Simulation summary

At the r2SCAN+D3(BJ) level, demicheleite-(Br) (BiSBr) (Pnma) shows a longest distance from S to its first shell of neighbours of 2.727 Å. According to r²SCAN, ScTaO4 (Cmc21) (remark: doubtful: it includes the strain energy of another functional's geometry) has an energy of formation of -3.4 eV per atom. At the HSE level, BaPbTi2O6 (P4/mmm) (on the lattice of BaPbHf2O6) shows a computed band gap of 2.8 eV. At the LAK level, a two-dimensional crystal of CdCl₂ (biaxially strained in plane by -0.8%) shows a computed smallest direct gap of 4.788 eV. According to HSE06@PBE, a two-dimensional crystal of As₂S₃ (+1% in-plane uniaxial strain perpendicular to the shortest lattice vector) has an electron affinity of 3.5 eV. According to GGA-PBEsol, Y₂PtPdBi₂ (R3m, rhombohedral) has a volume of 24 Å³ per atom. According to r²SCAN, LiAuF₆ (R-3, rhombohedral) (+1.6% (0001) biaxial strain) has a volume of 12 Å³ per atom. At the GGA-PBE level, CuAl₂ (I4/mmm, tetragonal) (using the RuAl₂ cell parameters) shows a mean distance to the nearest neighbour of 2.606 Å and a mean distance from the Cu site to its 14 nearest neighbours of 2.803 Å. At the RPBE level, ZrSn₃C₄ (P-43m, cubic) (+1% uniaxial deformation along [001]) (remark: doubtful) shows a hole mass (harmonic mean over directions) of 0.720 m_e. According to GGA-PBE, Ta₃W₄ (R3, rhombohedral) has a lattice constant a of 12.06 Å, a lattice constant c of 2.815 Å, a density of 17.96 g/cm³, a mean distance to the nearest neighbour of 2.762 Å, a shortest distance from Ta to its first shell of neighbours of 2.760 Å and a longest distance from Ta to its first shell of neighbours of 3.277 Å. At the GGA-PBE level, Mg2CdZn2O5 (R3m) shows an energy of formation of -1.8 eV per atom. At the GGA-PBE level, Mo₂RuCuAl₈ (Pmm2, orthorhombic) (+1% (001) biaxial strain) shows a density of states within about 0.4 eV of the Fermi level of 0.475 states/eV per atom. At the PBE+D3 level, CdHg2Zn3Te6 (Cm) shows a volume of 32 Å³ per atom. According to GGA-PBEsol, Ni4SiGe3 (Pm) (+3% biaxial strain in the (100) plane) has a longest distance from Ge to its first shell of neighbours of 2.833 Å and a strain normal to the (100) plane of -2.995 %. At the GGA-PBEsol level, CdCu3O4 (Pm) (at 5 GPa) shows a lattice constant a of 5.122 Å, a lattice constant b of 3.295 Å, a lattice constant c of 5.448 Å, a density of 6.706 g/cm³, a mean distance to the nearest neighbour of 1.918 Å and a shortest distance from O to its first shell of neighbours of 1.842 Å. At the LDA level, Au₃InSb (P2/m, monoclinic) shows a density of states within about 0.2 eV of the Fermi level of 0.360 states/eV per atom. In experiments on CdS (P63mc), the volume is 25.12 Å³/atom (diffraction). According to r2SCAN+SOC, wurtzite CdS has a volume of 25 Å³ per atom. At the MACE-MPA-0 (machine-learned potential) level, SnGe₂C (R3m, rhombohedral) shows a shear modulus (Hill average) of 33.13 GPa, a Young's modulus (Hill average) of 88.73 GPa, an elastic constant C11 of 141.4 GPa, an elastic constant C12 of 79.55 GPa, an elastic constant C13 of 56.52 GPa and an elastic constant C33 of 158.8 GPa. According to PBE+D3, Ga3AlN2As2 (Cmm2) has a density of states within about 0.2 eV of the Fermi level of 0.133 states/eV per atom. When unstrained LaAlO3 (Pm-3m) is measured, the volume is 11.08 Å³/atom (diffraction). At the GGA-PBE level, cubic LaAlO3 (Pm-3m) (-2% uniaxial strain along [110]) shows a volume of 11 Å³ per atom. According to GGA-PBE, LiFe₆Ge₄ (R-3m, rhombohedral) has an energy of formation of -0.2 eV per atom. At the PBE+D3(BJ) level, Hf3ZrSe5Te3 (Pm) (-1.5% biaxial strain in the (001) plane) shows a longest distance from Hf to its first shell of neighbours of 2.879 Å and a strain normal to the (001) plane of 0.768 %. As measured, unstrained VOCl (orthorhombic, Pmmn) has an ordered moment of 1.48 μB (for V, 4 K). According to rev-vdW-DF2, VOCl (Pmmn, orthorhombic) (-0.8% (001) biaxial strain) has a density of states within about 0.2 eV of the Fermi level of 0.796 states/eV per atom, a spin polarisation near the Fermi level of 100 %, a largest spin moment on one atom of 1.869 μB, an energy relative to the unstrained cell of 1.073 meV/atom and a mean in-plane stress, positive in tension of -1.352 GPa. At the r2SCANh level, MnNBr (P-6m2, hexagonal) (external pressure of 2 GPa) (remark: not the ground state) shows a net moment of 1.3 μB per atom.